Computed values

| Formula | Symmetry | System | Functional | Remark | Result | expt. |
|---|---|---|---|---|---|---|
| Cs₂HgS₂ | Pbam, orthorhombic | - | DFT (r2SCAN) | - | conduction-band effective mass 0.64 m₀ | - |
| rock-salt AgCl | Fm-3m | - | DFT (PBE) | - | volume 22.1 Å³ per atom | volume 21.33 Å³/atom (diffraction) |
| CuS | Fm3̄m, cubic | - | DFT-LDA | - | DOS within ~0.2 eV of EF 0.484 states/eV per atom; mean magnitude of the group velocity on the Fermi surface 8.122 10⁵ m/s; relative energy E_rel (reference: P63/mmc structure) 80.23 meV atom⁻¹ | - |
| MnS | P6₃/mmc, hexagonal | - | DFT (r2SCAN) | - | max. atomic spin moment ms 4.239 μB | MnS (Fm-3m): ordered moment 4.54 μB (powder, for Mn, 4.2 K, neutron diffraction) |
| Na₂O₆BrCl | Cm, monoclinic | - | DFT (PBE) | - | volume 16.1 Å³ per atom | - |
| Ru2CoPtSi8 | R3m | - | DFT (PBEsol) | - | volume 14.4 Å³ per atom | - |
| zinc-blende SiC | - | - | rev-vdW-DF2 | - | volume 10.4 Å³ per atom | volume 10.35 Å³/atom (diffraction) |
| LaCuO₂ | P3m1, trigonal | - | SevenNet-0 (machine-learned potential) | doubtful | volume 17.0 Å³ per atom | LaCuO2 (R-3m): volume 18.10 Å³/atom (diffraction) |
| Rb₆Cl₅Br | Cmmm, orthorhombic | - | revPBE | doubtful: it includes the strain energy of another functional's geometry | formation enthalpy -1.78 eV per atom | - |
| PtPb | P63/mmc | - | DFT (PBEsol) | - | volume 21.9 Å³ per atom | volume 21.49 Å³/atom (diffraction) |
| cubic ReO₃ | - | uniaxial strain ∥ [001]: +1% | DFT (r2SCAN) | - | volume 13.5 Å³ per atom | unstrained ReO3 (Pm-3m): volume 13.02 Å³/atom (diffraction) |
| Ga₄InP₄As | R3m, rhombohedral | - | DFT (PBEsol) | - | calculated direct gap Eg,dir 0.820 eV | - |
| Ca₂TiSnO₆ | Fm3̄m, cubic | - | DFT (PBE) | - | calculated band gap 3.23 eV | - |
| VPtSi | F4̄3m, cubic | - | DFT (PBE) | - | DOS within ~0.2 eV of EF 0.785 states/eV per atom; mean magnitude of the group velocity on the Fermi surface 1.686 10⁵ m/s; spin polarization P close to the Fermi level 96.93 %; max. atomic spin moment ms 0.971 μB | - |
| ZrSi3O8 | P2/m | - | SevenNet-l3i5 (machine-learned potential) | - | volume 9.2 Å³ per atom | - |
| Al7P2As5 | R3m | +1% biaxial strain in the (0001) plane | DFT (PBE) | - | directionally averaged hole effective mass (harmonic mean) 0.262 m₀ | - |